DFT results

| formula | space group | case | method | remark | result | observed |
|---|---|---|---|---|---|---|
| MgGeN2 (magnesium germanium nitride) | R-3m, No. 166 | (10-10) plane strained biaxially by +1.5% | r²SCAN | - | lowest zone-center optical phonon frequency (negative if imaginary) 194.3 cm⁻¹; average κL at 300 K 16.58 W m-1 K-1; phonon thermal conductivity perpendicular to the c-axis at 300 K 18.61 W m-1 K-1; c-axis component of the lattice thermal conductivity tensor at 300 K 12.50 W m-1 K-1; direction-averaged lattice contribution to the thermal conductivity at 300 K with every element isotopically pure 17.37 W m-1 K-1 | - |
| NbW2Si6 | C222, No. 21 | - | PBEsol | - | lowest zone-center optical phonon frequency (negative if imaginary) 148.8 cm⁻¹ | - |
| Ga3Al2Bi3Sb2 | C2, No. 5 | - | SevenNet-l3i5 (machine-learned potential) | - | lowest zone-center optical phonon frequency (negative if imaginary) 46.99 cm⁻¹ | - |
| TiAuZn | P63/mmc, No. 194 | - | PBEsol | - | lowest zone-center optical phonon frequency (negative if imaginary) 69.23 cm⁻¹; ab-plane electron-phonon resistivity at 300 K 47.98 μΩ-cm; phonon-limited resistivity along the c axis at 300 K 18.33 μΩ-cm; dimensionless electron–phonon coupling λel-ph 0.383; electronic MFP λe (T = 300 K) 4.923 nm | - |
| Ba2RuInO6 | Fm-3m, No. 225 | (111) plane strained biaxially by +0.5% | r²SCAN | not the ground state | lowest zone-center optical phonon frequency (negative if imaginary) 65.26 cm⁻¹ | - |
| LaGe2NbO8 | I-4, No. 82 | - | PET-MAD-S 1.6+D3(BJ) (machine-learned potential) | - | lowest zone-center optical phonon frequency (negative if imaginary) 56.40 cm⁻¹; average κL at 300 K 2.101 W m-1 K-1; phonon thermal conductivity perpendicular to the c-axis at 300 K 2.443 W m-1 K-1; c-axis component of the lattice thermal conductivity tensor at 300 K 1.417 W m-1 K-1; direction-averaged lattice contribution to the thermal conductivity at 300 K with every element isotopically pure 2.104 W m-1 K-1 | - |
| Ta2CoAl3 | R-3m | - | HSE06 | - | lowest zone-center optical phonon frequency (negative if imaginary) 113.2 cm⁻¹ | - |
| CaYNi2 | P4/mmm | - | SG4 | - | lowest zone-center optical phonon frequency (negative if imaginary) 97.17 cm⁻¹ | - |
| InVO4 | I41/a | - | r²SCAN+D3(BJ) | - | lowest zone-center optical phonon frequency (negative if imaginary) 133.7 cm⁻¹; average electronic part of the relative permittivity 5.320; n∞ (orientational average) 2.307; birefringence (ne − no) -0.139 | - |
| ScBiO3 | Cc, No. 9 | (001) plane strained biaxially by +3% | PBEsol | - | lowest zone-center optical phonon frequency (negative if imaginary) 30.82 cm⁻¹ | - |
| Mg4InGaNb2N8 | Pm, No. 6 | - | PBEsol | - | lowest zone-center optical phonon frequency (negative if imaginary) 105.4 cm⁻¹; average electronic part of the relative permittivity 5.877; n∞ (orientational average) 2.424 | - |
| Pt4Pd3Al | I4/mmm, No. 139 | - | PBEsol | - | lowest zone-center optical phonon frequency (negative if imaginary) 76.33 cm⁻¹ | - |
| CrSnO4 | P213, No. 198 | - | CHGNet 0.3.0 (machine-learned potential) | - | lowest zone-center optical phonon frequency (negative if imaginary) 29.32 cm⁻¹ | - |
| In3AsSb2 | P3m1, No. 156 | - | r²SCAN | - | lowest zone-center optical phonon frequency (negative if imaginary) 32.23 cm⁻¹ | - |
| Cd2Zn2SSe3 | P3m1, No. 156 | - | MACE-MPA-0 (machine-learned potential) | - | lowest zone-center optical phonon frequency (negative if imaginary) 29.35 cm⁻¹ | - |
| MgMnCo2 | P4/mmm, No. 123 | -2.25% biaxial strain in (001), no Poisson relaxation | HSE06 | doubtful: it relaxed to a cell whose proportions differ from the given one's by over 8% | lowest zone-center optical phonon frequency (negative if imaginary) 125.8 cm⁻¹ | - |
| Ti4GaSiC2 | P-6m2, No. 187 | - | PBEsol | - | lowest zone-center optical phonon frequency (negative if imaginary) 109.4 cm⁻¹; ab-plane electron-phonon resistivity at 300 K 15.81 μΩ-cm; phonon-limited resistivity along the c axis at 300 K 30.98 μΩ-cm; dimensionless electron–phonon coupling λel-ph 0.222; electronic MFP λe (T = 300 K) 10.10 nm | - |
| Nb2CrMn | Fm-3m, No. 225 | - | LDA | - | lowest zone-center optical phonon frequency (negative if imaginary) 241.8 cm⁻¹ | - |
| HfZrTiTe6 | P312, No. 149 | - | optB88-vdW | - | lowest zone-center optical phonon frequency (negative if imaginary) 64.86 cm⁻¹ | - |
| CaTiTeO6 | P312 | - | PBEsol | - | lowest zone-center optical phonon frequency (negative if imaginary) 104.5 cm⁻¹; average electronic part of the relative permittivity 4.291; n∞ (orientational average) 2.071; birefringence (ne − no) -0.373 | - |
| 15R-silicon carbide | - | - | r²SCAN | - | lowest zone-center optical phonon frequency (negative if imaginary) 170.5 cm⁻¹; average electronic part of the relative permittivity 6.612; n∞ (orientational average) 2.571; birefringence (ne − no) 0.043 | electronic permittivity 6.52 (15R, in the basal plane, 300 K), refractive index 2.69 (15R, at 589.5 nm, along c, 300 K); SiC (15-layer polytype, R3m): size of the birefringence 0.0474 (doped, at 584 nm, interference fringes in a prism) |
| Ti2GaN | R-3m, No. 166 | shear strain of +1.5% between the [1-100] and [0001] directions | HSE06 | - | lowest zone-center optical phonon frequency (negative if imaginary) 128.1 cm⁻¹ | - |
| Zr2ZnAl3 | R-3m, No. 166 | - | HSE06 | - | lowest zone-center optical phonon frequency (negative if imaginary) 127.1 cm⁻¹ | - |
| ScInAl2N4 | P2/m, No. 10 | - | PBEsol | - | lowest zone-center optical phonon frequency (negative if imaginary) 152.0 cm⁻¹; average electronic part of the relative permittivity 7.629; average κL at 300 K 14.12 W m-1 K-1; direction-averaged lattice contribution to the thermal conductivity at 300 K with every element isotopically pure 14.13 W m-1 K-1; n∞ (orientational average) 2.762 | - |
| Sr4GeTeI2 | P2/m, No. 10 | - | optB88-vdW | - | lowest zone-center optical phonon frequency (negative if imaginary) 39.66 cm⁻¹ | - |
| Na2ThSb2 | P-3m1, No. 164 | - | PET-OMat-S (machine-learned potential) | - | lowest zone-center optical phonon frequency (negative if imaginary) 87.13 cm⁻¹ | - |
| BaSO4 (barium sulfate) | I41/amd, No. 141 | - | PBEsol | - | lowest zone-center optical phonon frequency (negative if imaginary) 73.01 cm⁻¹; average electronic part of the relative permittivity 2.749; n∞ (orientational average) 1.658; birefringence (ne − no) 0.103 | BaSO4 (baryte, Pnma): refractive index 1.648 (at 589.3 nm), size of the birefringence 0.012 (single crystal, at 589 nm) |
| AgInSnTe4 | I-4 | - | PBEsol | - | lowest zone-center optical phonon frequency (negative if imaginary) 41.33 cm⁻¹; average κL at 300 K 1.573 W m-1 K-1; phonon thermal conductivity perpendicular to the c-axis at 300 K 1.596 W m-1 K-1; c-axis component of the lattice thermal conductivity tensor at 300 K 1.527 W m-1 K-1; direction-averaged lattice contribution to the thermal conductivity at 300 K with every element isotopically pure 1.589 W m-1 K-1 | - |
| BiSc2AlN4 | Pmmm, No. 47 | - | PBEsol | - | lowest zone-center optical phonon frequency (negative if imaginary) -209.2 cm⁻¹ | - |
| Mg4ZnCd3Hg4 | P-43m, No. 215 | - | r²SCAN | - | lowest zone-center optical phonon frequency (negative if imaginary) 22.97 cm⁻¹ | - |
| orthorhombic germanium monoselenide | - | (001) plane strained biaxially by -0.5% | rVV10 | - | lowest zone-center optical phonon frequency (negative if imaginary) 25.25 cm⁻¹ | - |
| RbCdP | P63/mmc, No. 194 | - | GAM | - | lowest zone-center optical phonon frequency (negative if imaginary) 32.85 cm⁻¹ | - |